Computed values

Within r2SCAN, an atomically thin sheet of MoSe4Ta (in-plane uniaxial ε = +2%, ⊥ shortest lattice translation) is found to have a mean density of states in a window of roughly ±0.2 eV centred on EF of 0.493 states/eV per atom, an energy relative to the unstrained structure of 3.870 meV atom⁻¹ and a σ2D (uniaxial, tensile positive) of 1.934 N/m.

Within PBEsol, AsB3P2 (space group P3m1, No. 156) is found to have a wavenumber of the lowest-lying optical phonon at the Brillouin zone centre (negative if imaginary) of 153.5 cm-1, an ε∞ (isotropic average) of 9.529, a static refractive index n(0) averaged over directions of 3.087 and a double refraction (ne − no) of 0.015.

Within PBE, ordered AlP0.5Sb0.5 (space group R3m, No. 160) (external pressure of 0.5 GPa) is found to have a wavenumber of the lowest-lying optical phonon at the Brillouin zone centre (negative if imaginary) of 73.77 cm-1.

Within PBE, titanium (space group Im-3m, No. 229) is found to have a mean density of states in a window of roughly ±0.2 eV centred on EF of 2.317 states/eV per atom and a ⟨vF⟩ of 2.960 10⁵ m/s.

Al4PAs2Sb (space group Pm) (+0.8% uniaxial strain along [001]) was studied in LDA (remark: doubtful), where its electron effective mass equals 0.25 m0.

Within Stillinger-Weber (force field), a sheet of WTe2 (remark: without LO-TO splitting) is found to have a highest optical phonon frequency at Γ of 264 cm-1.

Within HSE06, ordered Hf0.5Zr0.5SiO4 (space group Pmmm, No. 47) is found to have a calculated minimum direct band gap of 3.606 eV.

ordered Ga0.8Al0.2As (space group Imm2, No. 44) (uniaxial [100] strain of -0.75%) was studied in PBEsol, where its distance from gallium to the furthest atom in its first coordination sphere equals 2.467 Å and its ⟨ε⊥⟩ equals 0.184 %.

CdZnTe2 (space group P-4m2) (-0.5% uniaxial strain along [100]) was studied in bond-order (force field), where its volume per atom equals 31 Å³ per atom.

Within LDA, Ni2Cl3Br (space group C2/m) (+3% biaxial strain in the (001) plane) is found to have a magnetic moment per atom of 0.7 μB/atom.

zinc-blende SiGe (space group F-43m) (+0.8% biaxial strain in the (001) plane) was studied in Tersoff (force field), where its volume per atom equals 21 Å³ per atom.

NbMoN2 (space group P-3m1) (+1.2% biaxial strain in the (10-10) plane) was studied in PET-MAD-S 1.6 (machine-learned potential), where its energy relative to the unstrained structure equals 5.363 meV atom⁻¹ and its average in-plane stress (tensile positive) equals 7.035 GPa.

MnP-type nickel germanide was studied in AM05 (remark: doubtful: it includes the strain energy of another functional's geometry), where its E_f equals -0.4 eV/atom.

L10 CuNi was studied in EAM (force field) (remark: without LO-TO splitting), where its highest optical phonon frequency at Γ equals 277 cm-1.

Within PW91, ordered Hf0.5Zr0.5O2 (space group Cmmm, No. 65) (remark: doubtful: it includes the strain energy of another functional's geometry) is found to have a relative energy E_rel (reference: Pc structure) of 11.84 meV atom⁻¹.

BaCdMoWO8 (space group I-4) was studied in r2SCAN, where its electron effective mass equals 0.93 m0.

CGe3Si6Sn2 (space group Cm, No. 8) (biaxially strained by -0.75% in the (001) plane) was studied in r2SCAN, where its lattice parameter a equals 16.87 Å, its cell parameter along the b axis equals 3.868 Å, its cell length c equals 7.850 Å, its mass density equals 4.231 g/cm^3, its ⟨dNN⟩ equals 2.277 Å and its shortest Ge–neighbor distance in the first coordination shell equals 2.052 Å.

Within r2SCAN, TiWAl (space group P-6m2) is found to have a total DOS at the Fermi energy of 0.399 states/eV per atom and a ⟨vF⟩ of 5.310 10⁵ m/s.

Within GFN1-xTB (tight binding), C8PbSi7 (space group P3m1, No. 156) is found to have an electron effective mass of 0.67 m0.

chalcopyrite zinc tin arsenide (external pressure of 6 GPa) was studied in r2SCAN, where its volume per atom equals 23 Å³ per atom. Experimentally, ZnSnAs2 (I-42d) at ambient pressure has a volume of 25.04 Å³/atom (diffraction).

Within AM05, ScV2N2I (space group P-6m2) is found to have an E_f of -0.9 eV/atom.

GePbV6 (space group P-6m2, No. 187) was studied in rSCAN, where its calculated Eg equals 0.0 eV.

Within MACE-MPA-0 (machine-learned potential), InGaSeTe (space group P4mm) is found to have a volume per atom of 25 Å³ per atom.

CaB6 (space group Pm-3m) (+1.6% biaxial strain in the (110) plane) was studied in HSE06 (remark: doubtful: it includes the strain energy of another functional's geometry), where its energy relative to the unstrained structure equals 5.468 meV atom⁻¹.